Q: What does N12 give for InGa4P3Sb2 [Imm2, #44] (uniaxially strained by +1.6% along [001], zero transverse strain)?
A: The energy relative to the unstrained cell is 1.763 meV/atom and the uniaxial stress, positive in tension is 1.628 GPa.

Q: What does r2SCAN give for Mg2SiO4 (magnesium orthosilicate) [P-3m1, #164] ((0001) biaxial strain, ε = -0.8%)?
A: The hole mass (harmonic mean over directions) is 3.429 m_e, the energy relative to the unstrained cell is 1.284 meV/atom and the mean in-plane stress, positive in tension is -2.086 GPa.

Q: What does GW (G₀W₀@r²SCAN) give for Ge4SeTe3 [Pmc21, #26]?
A: The theoretical smallest direct gap is 0.640 eV.

Task: estimate the PBEsol result for CsLiHgF6 [P312, #149].
Answer: volume 18.5 Å³/atom

Q: What does vdW-DF-cx give for Hf2NiCu3AlGa [P3m1, #156]?
A: The density of states within about 0.4 eV of the Fermi level is 0.441 states/eV per atom.

Q: What does sX-LDA give for VS2 [P-3m1] (on the lattice of SeS2)?
A: The net magnetic moment is 0.33 μB/atom.

Task: estimate the PBEsol result for BaCaMnZn2As2O2 [I4mm].
Answer: density of states within about 0.2 eV of the Fermi level 0.308 states/eV per atom, spin polarisation near the Fermi level -71.02 % and largest spin moment on one atom 3.788 μB

Q: What does PET-OMAD-S (machine-learned potential) give for Sn4HgSeTe4 [I4mm, #107]?
A: The volume is 29.4 Å³/atom.

Task: estimate the r2SCAN result for TiNiCu4Al2 [Pmmm, #47] ((010) biaxial strain, ε = -2%).
Answer: density of states within about 0.2 eV of the Fermi level 0.577 states/eV per atom

Q: What does SevenNet-0 (machine-learned potential) give for TiNiCuAl [P-3m1, #164]?
A: The formation energy is -0.45 eV/atom.

Task: estimate the r2SCAN result for Ba2Pt4GeSb3 [P-4m2, #115] (under biaxial strain of +2.4% in the (110) plane, other dimensions fixed).
Answer: energy relative to the unstrained cell 15.40 meV/atom and mean in-plane stress, positive in tension 4.146 GPa

Q: What does rigid-ion Morse (force field) give for K2NiF4-type calcium orthogermanate ((100) biaxial strain, ε = -0.75%)?
A: The volume is 11.6 Å³/atom.
As measured, unstrained Ca2GeO4 (Pnma) has a volume of 14.46 Å³/atom (295 K, diffraction).